- Zn4STe3 (space group No. 156): hybrid DFT (HSE06) atomic volume 26.7 Å³ per atom
- Nb2W3Mo4 (space group P-3m1), +0.5% biaxial strain in the (0001) plane: DFT (r2SCAN) atomic volume 16.3 Å³ per atom
- AgGePSe (space group No. 160): PET-OMat-S (machine-learned potential) atomic volume 23.8 Å³ per atom
- KNaCd2Bi2 intermetallic (space group No. 99): rMS-RPBEl atomic volume 33.5 Å³ per atom
- Zr2SSeTe2 (space group P3m1), -0.5% uniaxial strain along [11-20]: vdW-DF3-opt2 atomic volume 26.7 Å³ per atom
- Ta3Fe3Ni3AlGa2 (space group No. 44): SevenNet-0 (machine-learned potential) atomic volume 13.2 Å³ per atom
- tungsten gallium carbide W2GaC (space group No. 194), at 3 GPa: MACE-MPA-0 (machine-learned potential) atomic volume 12.9 Å³ per atom
- strontium tin oxide SrSnO3 (space group No. 167): MACE-MPA-0+D3(BJ) (machine-learned potential) atomic volume 13.5 Å³ per atom [measured: SrSnO3 (Pnma): volume 13.13 Å³/atom (diffraction)]
- scandium copper selenide ScCuSe2 (space group No. 166): PET-OMat-S (machine-learned potential) atomic volume 25.5 Å³ per atom
- gamma-CuBr (space group No. 216): SOGGA atomic volume 21.5 Å³ per atom [measured: volume 23.03 Å³/atom (diffraction)]
- CaPd2GeAs (space group Fmm2): PET-MAD-S 1.6 (machine-learned potential) atomic volume 18.8 Å³ per atom
- MgIn8 (space group I4/mmm): hybrid DFT (HSE06) atomic volume 25.9 Å³ per atom
- ZrNi3B (space group Pm-3m): hybrid DFT (HSE06) atomic volume 11.9 Å³ per atom
- layered LiCoO2 (space group No. 166), +2.4% uniaxial strain along [1-100]: r2SCAN+rVV10 atomic volume 8.0 Å³ per atom [measured: unstrained LiCoO2 (R-3m): volume 8.06 Å³/atom (diffraction)]
- Ag2Ga2Se3Te (space group No. 5): PET-OMat-S (machine-learned potential) atomic volume 27.2 Å³ per atom
- yttrium zirconium nitride Y3Zr2N4 (space group No. 164): DFT (PBEsol) atomic volume 14.8 Å³ per atom
- B3AlP2As2 (space group No. 160): DFT (PBEsol) atomic volume 14.3 Å³ per atom
- francium silver gallium fluoride Fr2AgGaF6 (space group No. 225): DFT (PBEsol) atomic volume 17.4 Å³ per atom
- BaPdZnGa (space group R3m): PET-MAD-S 1.6 (machine-learned potential) atomic volume 24.4 Å³ per atom
- V5W4 intermetallic (space group No. 164): DFT (r2SCAN) atomic volume 14.3 Å³ per atom
- Ge2NiF6 (space group P-3): rVV10 atomic volume 14.1 Å³ per atom
- D019 TiAl3: DFT (r2SCAN) atomic volume 15.6 Å³ per atom
- InTe (space group R3m), -4.5% biaxial strain in the (0001) plane: HSE06+D3(BJ) atomic volume 31.6 Å³ per atom [measured: unstrained InTe (Fm-3m): volume 29.22 Å³/atom (diffraction)]
- SiGe (space group P-3m1): PET-OMAD-S (machine-learned potential) atomic volume 21.2 Å³ per atom
- TiRh7 intermetallic (space group No. 225), +2% biaxial strain in the (001) plane: GFN1-xTB (tight binding) atomic volume 14.5 Å³ per atom
- AgLa2C3O9F (space group No. 187): SevenNet-l3i5 (machine-learned potential) atomic volume 12.8 Å³ per atom
- silver copper scandium selenide AgCuSc2Se4 (space group No. 121), +1.5% uniaxial strain along [001]: DFT (r2SCAN) atomic volume 25.8 Å³ per atom
- CdZn3Se3Te (space group Pmm2), +2.4% uniaxial strain along [010]: DFT (r2SCAN) atomic volume 25.8 Å³ per atom
- Cu2SiS3 (space group No. 36), -1% uniaxial strain along [100]: DFT (r2SCAN) atomic volume 17.4 Å³ per atom
- NbZr2C (space group Cmcm): DFT (PBEsol) atomic volume 16.2 Å³ per atom
- Sr2Cu2PAs (space group P-6m2): PET-OMat-S (machine-learned potential) atomic volume 21.9 Å³ per atom
- TiReS3Se (space group P3m1): r2SCAN+rVV10 atomic volume 19.0 Å³ per atom